Calculations on Ni2AlSb (Pmn21) with LDA yield a lattice parameter along the a axis of 3.797 angstrom, a lattice parameter b of 5.545 angstrom, a lattice parameter c of 5.327 angstrom, a calculated density of 7.880 g/cc, a mean NN distance of 2.432 angstrom and a mean separation ⟨d⟩ between antimony and its 15 closest neighbors of 2.952 angstrom.
With LDA, we obtain for a (110) slab of anatase-type zirconia (film 5.6 angstroms in thickness) a computed minimum direct energy gap of 3.960 eV. Experiment gives bulk ZrO2 (monoclinic, P21/c) a smallest direct gap of 5.3 eV (electron energy loss spectroscopy).
Calculations on IrPtGe2 (Pmn21) with PET-MAD-S 1.6 (machine-learned potential) yield an atomic volume of 16.1 Å³/atom.
With PBE, we obtain for the Si_Ge defect (next to 4 Ce, 1 Ge, 2 Lu and 2 Mg) in MgCeLuGe2 (Cmmm) (25% Si-doped) a density of states N(E) averaged over approximately E_F ± 0.4 eV of 1.232 states/eV per atom, a spin polarization near the Fermi level of 44.28 %, a net spin magnetization integrated over the cell of 1.027 Bohr magnetons and a largest single-site spin moment (m_max) of 0.443 Bohr magnetons.
Calculations on Nb4As3N (C2) with PBE (remark: doubtful: the cell and its end members may not have kept one structure) yield a mixing energy relative to NbN and NbAs in the I41md structure of 301.2 meV/atom.
With PBEsol, we obtain for a (010) slab of InGaN2 (Pmc21) (film 17.5 angstroms in thickness) an electron affinity of 4.68 eV.
Calculations on a sheet of W4TeSe7 with PBE (remark: doubtful) yield an E_vac − E_VBM of 4.88 eV.
Calculations on the v_N^× defect (site 2 of 2) in Ti4CN3 (P-3m1) (relative to the pure elements, supercell of 32 atoms) with PET-OMat-S (machine-learned potential) yield a defect formation energy of 3.01 eV.
Calculations on a (001) slab of Sc2AlN3 (I4/mmm) (film 19.5 angstroms in thickness) with PBEsol yield an E_surf of 1.06 J/m^2.
Calculations on Ga5PAs4 (R3m) with PBE yield a lattice parameter along the a axis of 4.030 angstrom, a lattice parameter c of 49.34 angstrom, a calculated density of 4.876 g/cc, a mean NN distance of 2.454 angstrom and a minimum interatomic distance of 2.389 angstrom.
With PBEsol, we obtain for BaPtSb (P-6m2) a lattice parameter along the a axis of 4.538 angstrom, a lattice parameter c of 4.884 angstrom, a calculated density of 8.660 g/cc, a mean NN distance of 2.940 angstrom and a minimum interatomic distance of 2.620 angstrom. Measurements on it find a = 4.535, c = 4.884 Å (ordered AlB2 type).
With MACE-MPA-0+D3(BJ) (machine-learned potential), we obtain for the As_S defect in Ga4Se3S (P3m1) (site fraction 1/4) an energy of substitution of 1.46 eV.
With PBEsol, we obtain for a neutral N interstitial in InGaAl2N4 (P-42m) (32-atom cell) a computed E_LUMO − E_HOMO of 0.625 eV.
With vdW-DF-cx, we obtain for a (111) film of PdAu3 (approximately 9 Å thick, with Cd on the outermost Au sites) a work function φ of 4.39 eV.
With optB88-vdW, we obtain for cubic aluminum nitride (F-43m) a computed widest gap in the density of states around E_F of 3.488 eV and a computed E_LUMO − E_HOMO of 3.488 eV. Experiment gives AlN (F-43m) a band gap of 5.34 eV (zinc blende, indirect).
Calculations on the W_Al^× defect (next to 8 Al, 1 Ti and 3 W) in TiWAl6 (C2/m) (relative to the pure elements, supercell of 24 atoms) with MACE-MPA-0 (machine-learned potential) yield a defect formation energy of 1.37 eV.
Calculations on CsRbPb2Sn2O7 (P3) with PBEsol yield a ΔE_f of -1.48 eV/atom.
With PBEsol, we obtain for a (11-20) slab of MgCd2SeTe2 (P3m1) (film 4.5 angstroms in thickness) an electron affinity of 3.38 eV.
With revPBE+D3, we obtain for the (11-20) surface of Sr2Cl2BrI (R3m) (4.8 Å film) an electron affinity of 1.22 eV.
Calculations on a (110) slab of fluorite-type nickel disilicide (film 7.7 angstroms in thickness) with LDA (remark: doubtful: it includes the strain energy of another functional's geometry) yield an E_surf of 1.52 J/m^2.
Calculations on fcc copper with vdW-DF-cx yield a density of states N(E) averaged over approximately E_F ± 0.4 eV of 0.317 states/eV per atom.
Calculations on a (100) slab of YSc4N5 (C2/m) (film 13.9 angstroms in thickness) with PBEsol yield a computed minimum direct energy gap of 0.250 eV.
Calculations on a sheet of Janus PtSSe (P3m1) (2L) with PBE+D3(BJ) yield a cleavage energy of 0.72 J/m^2.
With PET-OMat-S (machine-learned potential), we obtain for a (010) slab of Zr4CN3 (C2/m) (film 6.5 angstroms in thickness) an E_surf of 2.53 J/m^2.